compound & symmetry & system & functional & result & lab value \\
\hline
C15 HfNi$_{2}$ & - & - & DFT-PBEsol & mean atomic volume 13.3 Å³/atom & volume = 13.72 Å³/atom (diffraction) \\
InGaAsSb & R3m & Sn substituting for Sb, 1 in 7 & DFT-PBE & unit-cell edge length a 4.355 Å; c-axis lattice parameter 21.89 Å; doped-site bond distance d$_{avg}$, averaged over the 4 nearest neighbours 2.737 Å; ΔV$_{atom}$/V$_{atom}$ -0.289 % & - \\